When ordered Cd$_{0.75}$Zn$_{0.25}$Se [No. 121] is calculated with optPBE-vdW, the calculated band gap E$_{g}$ is 0.52 eV.
We ran GW (G0W0 from PBE) on Al3P2As [I-4m2] and found that its calculated band gap E$_{g}$ is 2.20 eV.
When In2Al2AsP3 [P3m1] is calculated with r2SCAN, the calculated band gap E$_{g}$ is 1.39 eV.
We ran HISS+SOC on W$_{2}$Nb [No. 63] (under biaxial strain of +2.4% in the (100) plane, other dimensions fixed) and found that its calculated band gap E$_{g}$ is 0.00 eV.
We ran MGGAC on NiSnO$_{3}$ [No. 148] (-2.25% uniaxial strain parallel to [11-20]) and found that its calculated band gap E$_{g}$ is 2.28 eV.
When BaCoAsO6 [P312] (on the lattice of BaRhAsO6) is calculated with HISS, the calculated band gap E$_{g}$ is 2.20 eV.
We ran HSE06 on ordered Ga$_{0.25}$Al$_{0.75}$N [No. 38] and found that its calculated band gap E$_{g}$ is 4.42 eV. In experiments on Ga0.25Al0.75N (alloy, wurtzite, P63mc), the band gap is 5.25 eV (film, 300 K, deep-UV photoluminescence).
We ran HSE06 on HfZrN [No. 65] and found that its calculated band gap E$_{g}$ is 0.00 eV.
When wurtzite SiC (under +3% shear between [1-100] and [11-20]) is calculated with r2SCAN, the calculated band gap E$_{g}$ is 2.51 eV. Experiment gives unstrained SiC (2H, P63mc) a band gap of 3.2 eV.
We ran PBEsol on Na$_{2}$NiZnO$_{4}$ [No. 10] (+2.4% [100] uniaxial strain, lateral dimensions fixed) and found that its calculated band gap E$_{g}$ is 0.00 eV.
We ran HLE17 on Cs$_{2}$H$_{2}$SSe [No. 6] and found that its calculated band gap E$_{g}$ is 4.11 eV.
When Ba2Bi3 [Immm] (+1% biaxial strain in the (001) plane) is calculated with HSE06, the calculated band gap E$_{g}$ is 0.00 eV. When unstrained Ba2Bi3 (Immm) is measured, the band gap is 0 eV (a metal, no gap).
When ordered GaSe$_{0.5}$S$_{0.5}$ [No. 160] is calculated with HSE06, the calculated band gap E$_{g}$ is 0.00 eV.
We ran HSE06 on FeAlGe [No. 129] and found that its calculated band gap E$_{g}$ is 0.00 eV.
We ran LDA on Ga5N3P2 [R-3m] and found that its calculated band gap E$_{g}$ is 0.00 eV.
When Sr$_{2}$Ni$_{2}$Ru$_{2}$Si$_{3}$Ge [No. 5] (under biaxial strain of +1.5% in the (001) plane, other dimensions fixed) is calculated with HSE12s+SOC, the calculated band gap E$_{g}$ is 0.00 eV.